| Compound | Space group | System | Theory | Remark | E_f [eV atom⁻¹] | expt. |
|---|---|---|---|---|---|---|
| GaAlO3 | Cm | - | DFT (LDA) | doubtful: it includes the strain energy of another functional's geometry | -2.73 | - |
| NbTi3C4 | Pmmm | - | DFT (PBEsol) | - | -0.88 | - |
| orthorhombic PdS2 | - | - | rev-vdW-DF2 | - | -0.39 | formation enthalpy = -81 kJ/mol (298 K, thermochemical tables) |
| monoclinic aluminum tantalum niobium oxide (Al2TaNbO8) | P2, monoclinic | - | DFT (LDA) | doubtful: it includes the strain energy of another functional's geometry | -3.26 | - |
| LuLaTe6 | Amm2 | sheet, 1 layer | optB88-vdW | doubtful: it includes the strain energy of another functional's geometry | -0.86 | - |
| rhombohedral GeBiSbSe4 | R3m, rhombohedral | - | DFT (LDA) | - | -0.24 | - |
| rhombohedral intermetallic Ta3W3Al2 | R32, rhombohedral | - | SCAN | doubtful: it includes the strain energy of another functional's geometry | -0.14 | - |
| Sn4As3 | R-3m | - | DFT (PBE) | - | -0.05 | - |
| monoclinic magnesium cadmium oxide (MgCd2O3) | Cm, monoclinic | - | SevenNet-0 (machine-learned potential) | - | -1.55 | - |
| Al3P2As | P3m1 | - | PET-OMat-S (machine-learned potential) | - | -0.57 | - |
| monoclinic Hf2ZrGeSi2N8 | C2, monoclinic | - | DFT (PBE) | - | -1.12 | - |
| Li2Si2O5 | Ccc2 | - | WC | doubtful: it includes the strain energy of another functional's geometry | -2.59 | formation enthalpy = -2560 kJ/mol (powder, 298.15 K, hydrofluoric acid solution calorimetry) |
| tetragonal BVS4 | I-4, tetragonal | - | DFT (r2SCAN) | doubtful: it includes the strain energy of another functional's geometry | -0.53 | - |
| SnPt2S2Te3Se | - | sheet | MACE-MPA-0+D3(BJ) (machine-learned potential) | - | -0.23 | - |
| Ge4TeS3 | R3m | - | DFT (PBEsol) | - | -0.19 | - |
| orthorhombic InGa5PSb5 | Pmm2, orthorhombic | - | MS2 | doubtful: it includes the strain energy of another functional's geometry | -0.12 | - |
| ThMn2Ge2 | I4/mmm | - | DFT (r2SCAN) | doubtful: it includes the strain energy of another functional's geometry | -0.46 | - |
| monoclinic yttrium scandium nitride (YSc2N3) | C2/m, monoclinic | - | DFT (PBE) | - | -1.79 | - |
| orthorhombic sodium gold copper oxide (Na6AuCuO4) | Cmmm, orthorhombic | - | DFT (r2SCAN) | - | -1.22 | - |
| monoclinic titanium tin sulfide (TiSnS4) | P2/m, monoclinic | - | PBE+D3(BJ) | - | -0.91 | - |
| monoclinic aluminum gallium carbide (Al10Ga2C3) | C2, monoclinic | - | SevenNet-l3i5 (machine-learned potential) | - | 0.26 | - |
| rhombohedral lanthanum hafnium titanium oxide (La4Hf3TiO14) | R-3m, rhombohedral | - | DFT (PBE) | doubtful: it includes the strain energy of another functional's geometry | -3.51 | - |
| orthorhombic Ag2SO4 | Fddd, orthorhombic | - | DFT (PBEsol) | - | -0.91 | formation enthalpy = -170.5 kcal/mol (II, 298 K) |
| rock-salt BaO | Fm-3m, cubic | - | DFT (PBE) | - | -2.48 | formation enthalpy = -553.5 kJ/mol |
| monoclinic ZrPtSe2Te2 | Pm, monoclinic | sheet, 1 layer | DFT (PBE) | doubtful: it includes the strain energy of another functional's geometry | -0.71 | - |
| CdZnTe2 | P3m1 | - | DFT (PBEsol) | - | -0.37 | - |
| monoclinic cesium tin lead iodide (Cs4SnPb3I12) | Pm, monoclinic | - | PET-OMat-S (machine-learned potential) | - | -1.16 | - |
| cubic intermetallic W3Re | Pm-3n, cubic | - | DFT (PBEsol) | - | 0.03 | - |
| monoclinic Ca4SeS3O12 | Pm, monoclinic | - | MACE-MPA-0 (machine-learned potential) | - | -2.22 | - |
| monoclinic cobalt nickel bromide (CoNiBr4) | P2/m, monoclinic | sheet, 1 layer | rev-vdW-DF2 | - | -0.49 | - |
| rhombohedral cadmium chloride (CdCl2) | R-3m, rhombohedral | sheet, 1 layer | PBE+D3(BJ) | - | -1.13 | - |
| CoCuAl | F-43m | - | DFT (PBEsol) | - | 0.24 | - |